{"formula": "ZrTi5Zn2In4", "sg": "I4mm, tetragonal", "xc": "PET-OMat-S (machine-learned potential)", "B_0 [GPa]": 95}
{"formula": "Mg3Mn3Se4Te2", "sg": "P3m1, trigonal", "xc": "AM05", "remark": "not the ground state", "largest on-site spin moment [μ_B]": 4.355}
{"formula": "fergusonite LaNbO4", "case": "+2.4% biaxial (001) strain at constant perpendicular cell length", "xc": "DFT (PBEsol)", "remark": "without LO-TO splitting", "highest optical phonon frequency at Γ [cm^-1]": 776, "measured": "unstrained LaNbO4 (monoclinic fergusonite, C2/c): highest zone-centre phonon 803.4 cm⁻¹ (powder, 300 K, Raman spectroscopy)"}
{"formula": "VCrPt4", "sg": "Pmmm, orthorhombic", "case": "uniaxial strain ∥ [010]: -3%", "xc": "SevenNet-l3i5 (machine-learned potential)", "mean atomic volume [Å3/atom]": 14.5}
{"formula": "CaZn2Al2Se6", "sg": "P1, triclinic", "xc": "MS1", "calculated minimum direct band gap [eV]": 2.488}
{"formula": "Cd2Zn3S2Se3", "sg": "R3m, rhombohedral", "case": "(11-20) plane strained biaxially by -1%", "xc": "PET-OMAD-S (machine-learned potential)", "mean atomic volume [Å3/atom]": 23.0}
{"formula": "InNbS4", "sg": "P2/c", "xc": "HLE17", "remark": "doubtful", "CBM effective mass [m_0]": 0.73}
{"formula": "Y2O2Te", "sg": "I4/mmm, tetragonal", "case": "[100] axis strained by +1.6%, remaining dimensions unchanged", "xc": "SCAN0", "calculated minimum direct band gap [eV]": 3.904}
{"formula": "Ba3SrZn2S6", "sg": "Cm", "xc": "DFT (PBEsol)", "remark": "without LO-TO splitting", "highest optical phonon frequency at Γ [cm^-1]": 296}
{"formula": "RbK3AuICl2", "sg": "Pm, monoclinic", "xc": "SOGGA", "remark": "doubtful: it includes the strain energy of another functional's geometry", "heat of formation [eV/atom]": -1.32}
{"formula": "B2 NiMn", "case": "uniaxial strain ∥ [001]: +1.5%", "xc": "r²SCAN+SOC", "density of electronic states g(E) within roughly 0.2 eV on either side of the Fermi level [states/eV per atom]": 0.508, "largest on-site spin moment [μ_B]": 3.846, "maximum absolute site-resolved orbital moment m_orb [μ_B]": 0.048}
{"formula": "TiWGe2Si2", "sg": "F222", "xc": "HSE03", "calculated band-gap energy [eV]": 0.00}